Ba3Na4As4 [Immm, No. 71] by r2SCAN+rVV10 => volume 27.5 A^3/atom
Ti2RaO5 [Pnma, No. 62] by DFT-HSE06 => volume 14.8 A^3/atom
Ca7Mg4AuO12 [Cm] by PBE0 => volume 12.2 A^3/atom
MgTe [F-43m] by DFT-r2SCAN => volume 33.8 A^3/atom [experimental value: MgTe (P63mc): volume 32.42 Å³/atom (diffraction)]
IrHo3Ge3 [C2/m, No. 12] by DFT-r2SCAN => volume 20.8 A^3/atom
VHf7Sr8N16 [C2/m, No. 12] by DFT-PBEsol => volume 13.7 A^3/atom
SrGe2O5 [Cmce, No. 64] by DFT-HSE06 => volume 11.5 A^3/atom
ZnSr2AsP [Cmc21, No. 36] by r2SCAN+rVV10 => volume 25.9 A^3/atom
Nd5Te7 [C2/m, No. 12] by r2SCAN+rVV10 => volume 34.6 A^3/atom
Si2H2S3 [P-421c, No. 114] by r2SCAN+rVV10 => volume 18.3 A^3/atom
Sr2SiTe2Se2 [P21/m, No. 11] by DFT-r2SCAN => volume 31.0 A^3/atom
Ga3Ni2La [P6/mmm, No. 191] by DFT-r2SCAN => volume 16.5 A^3/atom
Co7Y2 [R-3m, No. 166] by DFT-r2SCAN => volume 14.4 A^3/atom
La3Nb8O24 [C2/m] by r2SCAN+rVV10 => volume 13.9 A^3/atom
Ru2Mo [Cmcm, No. 63] by DFT-r2SCAN => volume 14.2 A^3/atom
Al6PtCa [P4/mmm, No. 123] by DFT-r2SCAN => volume 19.4 A^3/atom